DFT results

* CoNi3Si4 (cobalt nickel silicide) [Pm], pressure: 12 GPa: PBE a-axis length 5.212 Å, cell length b 3.079 Å, unit cell dimension c 5.671 Å, density 6.338 g/cm3, average nearest-neighbor distance 2.248 Å, minimum first-shell distance around Si 2.237 Å
* matlockite PbFCl, (001)-plane biaxial strain: +3%, cell clamped out of plane: RPBE calculated lowest direct bandgap 3.511 eV [experimental value: unstrained PbFCl (P4/nmm): optical gap = 4.59 eV (single crystal, transmission edge)]
* K2LaScTe4 (potassium lanthanum scandium telluride) [C2/m]: PBEsol ⟨dNN⟩ (Sc site, 6-fold coordination) 2.966 Å
* GeSi7 [Cm], +1.2% (001) biaxial strain: PBEsol calculated VBM–CBM gap 0.3 eV
* CrGeTe3 [R-3], cell parameters taken from CrSiTe3: r2SCANh largest on-site spin moment 3.376 μB [experimental value: unstrained CrGeTe3 (layered van der Waals crystal, ferromagnetic, R-3): ordered moment = 3 μB (single crystal, for Cr, 10 K, magnetization)]
* rock-salt SiC [Fm-3m], +2% (001) biaxial strain: PBE N(E) within ~0.2 eV of EF 0.160 states/eV per atom, Fermi-surface average of vF 5.125 10⁵ m/s, strain-induced change in total energy 7.920 meV/atom, half-trace of the in-plane stress tensor (compression negative) 7.777 GPa
* alpha-MgPd3 [I4/mmm]: WC N(E) within ~0.2 eV of EF 0.901 states/eV per atom
* L12 MnNi3: PBEsol (remark: doubtful) Fermi-surface average of vF 2.223 10⁵ m/s
* K2NiF4-type SnBa2O4, -1.2% (001) biaxial strain: vdW-DF-C09 minimum optical phonon frequency ω_min at the Γ point (imaginary modes negative) 98.62 cm⁻¹
* Cd2SSe [C2/m], -1.5% (100) biaxial strain: PBE a-axis length 13.32 Å, cell length b 3.907 Å, unit cell dimension c 6.826 Å, density 6.380 g/cm3, average nearest-neighbor distance 2.689 Å, minimum first-shell distance around Cd 2.676 Å
* Ge3Si3N8 [C2], +2% (010) biaxial strain: SevenNet-l3i5 (machine-learned potential) average volume per atom 11 Å³ per atom
* Ta3VO10 [Pm], +1% uniaxial strain along [100]: PBE average volume per atom 14 Å³ per atom
* intermetallic LiCa2In [Fm-3m]: MACE-MPA-0 (machine-learned potential) longitudinal sound velocity vl (polycrystalline) 4.142 km s⁻¹, speed of sound (shear waves, polycrystal) 2.506 km s⁻¹, Debye characteristic temperature from elastic data 267.7 K
* BaO [P4/nmm], on the lattice of PbO: rev-vdW-DF2 calculated lowest direct bandgap 1.704 eV [experimental value: unstrained BaO (NaCl type, Fm-3m): smallest direct gap = 3.98 eV (single crystal, 2 K, direct gap at X point)]
* Au2Ge2Se5 [P-3m1]: PET-OMat-S (machine-learned potential) (remark: without LO-TO splitting) top zone-centre optical mode 176 cm⁻¹
* Y2MnFeO6 (yttrium manganese iron oxide) [P-6m2], pressure: 4 GPa: r2SCAN (remark: not the ground state) N(E) within ~0.2 eV of EF 0.097 states/eV per atom, spin polarisation in the vicinity of the Fermi level 7.59 %, largest on-site spin moment 3.696 μB